With TM, we obtain for a (10-10) slab of RhKTe2 (space group #164) (slab thickness = 17.7 Å) a calculated direct gap Eg,dir of 0.400 eV.

Calculations on a freestanding sheet of SnSSe (space group #186) (layer count 2) with rev-vdW-DF2 yield a calculated direct gap Eg,dir of 0.994 eV.

Calculations on a (100) slab of CaKRbH4 (space group #107) (slab thickness = 11.0 Å) with HSE12s yield a calculated direct gap Eg,dir of 3.994 eV.

With r2SCAN, we obtain for ordered GaAs0.8Sb0.2 (space group #119) a calculated direct gap Eg,dir of 0.584 eV.

With PBEsol, we obtain for the (110) surface of CaCuBi (space group F-43m) (7.0 Å film) a calculated direct gap Eg,dir of 0.390 eV.

Calculations on a (001) slab of dilithium peroxide (space group #62) (slab thickness = 12.3 Å) with HSE06 yield a calculated direct gap Eg,dir of 4.041 eV. In the lab, bulk LiO (P63/mmc) shows an optical gap of 3.0 eV (powder, 295 K, UV/Vis diffuse reflectance).

With HSE06, we obtain for a (100) slab of scandium orthotantalate (space group #31) (slab thickness = 7.8 Å) a calculated direct gap Eg,dir of 6.088 eV.

With HSE12, we obtain for a (10-11) slab of Ag2CaLi2P2 (space group #166) (slab thickness = 7.3 Å) a calculated direct gap Eg,dir of 1.175 eV.

With HSE06, we obtain for Mg2SeTe (space group I-42d) a calculated direct gap Eg,dir of 3.220 eV.

With LDA, we obtain for the (11-20) surface of HgZn2S3 (space group P3m1) (7.8 Å film) a calculated direct gap Eg,dir of 1.929 eV.

Calculations on the (010) surface of Pb6S2SeTe3 (space group C2/m) (19.7 Å film) with HISS yield a calculated direct gap Eg,dir of 1.002 eV.

With HSE12s, we obtain for a (010) slab of ordered Ge0.75Si0.25 (space group #25) (hydrogen-terminated film, 13.0 Å thick) a calculated direct gap Eg,dir of 1.061 eV.